With DFT-PBEsol, we obtain for CoAl6 (space group R-3m) (spins alternating (0001) planes) a mass density of 3.508 g/cm³ and a mean nearest-neighbour (NN) spacing of 2.648 angstrom. Calculations on Li3TaO4 (lithium orthotantalate) (space group I-43m) with DFT-PBEsol yield a K_0 of 102 GPa. Calculations on Pd2Sn3 (space group P6_3/mmc) with rMS-RPBEl yield a density of states within about 0.2 eV of the Fermi energy of 0.321 states/eV per atom. Calculations on Nb3Ga2 (space group P4/mbm) (on the lattice of Hf3Ga2) with vdW-DF3-opt2 yield a density of states within about 0.2 eV of the Fermi energy of 0.494 states/eV per atom. With DFT-PBEsol, we obtain for La2TaNbO8 (space group P2) a calculated smallest direct gap of 3.695 eV. With DFT-r2SCAN, we obtain for BaMn2Al2 (space group I4/mmm) a calculated band gap of 0.00 eV. Calculations on Na5NpO6 (space group C2/m) (+0.75% biaxial strain in the (100) plane) with r2SCAN+D3(BJ)+SOC yield a mean atomic volume of 12.6 Å^3/atom. In experiments on unstrained Na5NpO6 (C2/m), the volume is 13.07 Å³/atom (298 K, diffraction). With rev-vdW-DF2, we obtain for W3TaS8 (space group P-6m2) a density of states within about 0.4 eV of the Fermi energy of 0.189 states/eV per atom. With HSE06+D3(BJ), we obtain for In3Se4 (space group R-3m) (-3.6% uniaxial strain along [1-100]) a calculated band gap of 0.00 eV. Measurements on In3Se4 (phase not stated) find an optical gap of 0.55 eV (approximate, self-doped n-type). Calculations on Sc3O (space group P63/mcm) with DFT-PBEsol yield a K_0 of 86 GPa. With DFT-PBEsol, we obtain for MoAsF6 (space group R-3) a net spin moment of 0.38 Bohr magnetons per atom. With DFT (LDA), we obtain for CoPt6In (space group P4/mmm) (remark: not the ground state) a density of states within about 0.2 eV of the Fermi energy of 1.239 states/eV per atom, a spin polarisation of the electronic states near the Fermi level of -28.97 % and a maximum site-projected spin moment of 1.895 μB.